Calculated properties

We ran DFT (PBE) on Pb2ZrTiO6 (lead zirconium titanium oxide) in Pmm2 and found that its formation energy is -2.4 eV per atom. When Cd2ZnTe3 (cadmium zinc telluride) in P3m1 is calculated with HSE06@PBE, the calculated smallest direct gap is 1.277 eV. When LaScAl2O6 in P-3m1 is calculated with DFT (PBEsol), the bulk modulus is 176 GPa. When YInSi2O7 in C2 (-1% uniaxial strain along [001]) is calculated with DFT (PBE), the volume is 13 Å³ per atom. Experiment gives unstrained Ga2O3 (C2/m) a volume of 10.44 Å³/atom (273 K, diffraction). We ran GFN1-xTB (tight binding) on alpha-Ga2O3 (under biaxial strain of -1.5% in the (11-20) plane) and found that its volume is 10 Å³ per atom. When TiSi2O6 in C2 is calculated with DFT (PBE) (remark: doubtful), the mean electron effective mass is 5.52 electron masses. We ran r2SCAN meta-GGA on ScInN2 (scandium indium nitride) in Imma and found that its energy relative to the R-3m order is 14.62 meV/atom. When InGaSeTe in P4/mbm is calculated with PW91, the density of states within about 0.4 eV of the Fermi level is 0.062 states/eV per atom. When LuGa3O6 (lutetium gallium oxide) in Cm is calculated with MACE-MPA-0+D3(BJ) (machine-learned potential), the formation energy is -2.5 eV per atom. We ran PBE+D3(BJ) on MoSTe in R3m (under biaxial strain of +3% in the (0001) plane) and found that its volume is 21 Å³ per atom. We ran DFT-LDA on Be5Sc intermetallic in P6/mmm (under biaxial strain of -1% in the (0001) plane) and found that its density of states within about 0.2 eV of the Fermi level is 0.283 states/eV per atom, its energy relative to the unstrained cell is 1.700 meV/atom and its mean in-plane stress, positive in tension is -2.760 GPa. When 2H-MoTe2 in P63/mmc (at a pressure of 1 GPa) is calculated with r²SCAN+rVV10, the lowest optical phonon at the zone centre (negative if imaginary) is 27.24 cm⁻¹. When MnCl2 (scacchite, R-3m) is measured, the density is 2.98 g/cm³ (specific gravity). We ran rVV10 on MnCl2 in C2/m and found that its lattice constant a is 6.382 Å, its lattice constant b is 3.693 Å, its lattice constant c is 6.156 Å, its density is 3.070 g/cm³, its mean distance to the nearest neighbour is 2.548 Å and its β of the conventional cell is 110.3 °. We ran PBE+D3(BJ) on In4P2AsSb in P-42m (remark: without LO-TO splitting) and found that its highest zone-center phonon frequency is 293 cm⁻¹. When Hf3Nb3C4 (hafnium niobium carbide) in P3m1 (at a pressure of 7.5 GPa) is calculated with DFT (PBE), the density of states within about 0.2 eV of the Fermi level is 0.479 states/eV per atom. When FeBC in P63mc (constrained to the OsBC lattice) is calculated with DFT (PBE), the mean distance to the nearest neighbour is 1.770 Å and the mean distance from the Fe site to its 14 nearest neighbours is 2.544 Å. When SnSiGe2 in Pm (+0.75% biaxial strain in the (100) plane) is calculated with GFN1-xTB (tight binding), the energy relative to the unstrained cell is 1.004 meV/atom and the mean in-plane stress, positive in tension is 0.842 GPa. When MgZn4S5 in R3m (-2.4% uniaxial strain along [11-20]) is calculated with PBE0, the calculated smallest direct gap is 4.083 eV. When YInGa4Al2N8 in Pm (-2.4% uniaxial strain along [100]) is calculated with PBE0@PBE, the calculated smallest direct gap is 3.362 eV. We ran PBE+D3(BJ) on MoSSe in P-6m2 (30% unlike-species pairs, P-6m2 ordering) and found that its volume is 18 Å³ per atom. As measured, unstrained TiO2 (anatase, I41/amd) has an electron mass of 1 m_e (approximate). When TiO2(B) in C2/m (under uniaxial strain of +2.4% in the [010] direction) is calculated with DFT (PBEsol), the mean electron effective mass is 2.32 electron masses. When cubic double perovskite Sr2GaSbO6 is calculated with MACE-MPA-0 (machine-learned potential), the energy relative to the P4/mbm structure is -11.67 meV/atom. When LiGaSTe in R3m is calculated with DFT (PBEsol), the mean electron effective mass is 0.27 electron masses. We ran PET-OMat-S (machine-learned potential) on V2O5 (vanadium oxide) in R-3m and found that its lowest optical phonon at the zone centre (negative if imaginary) is -46.19 cm⁻¹.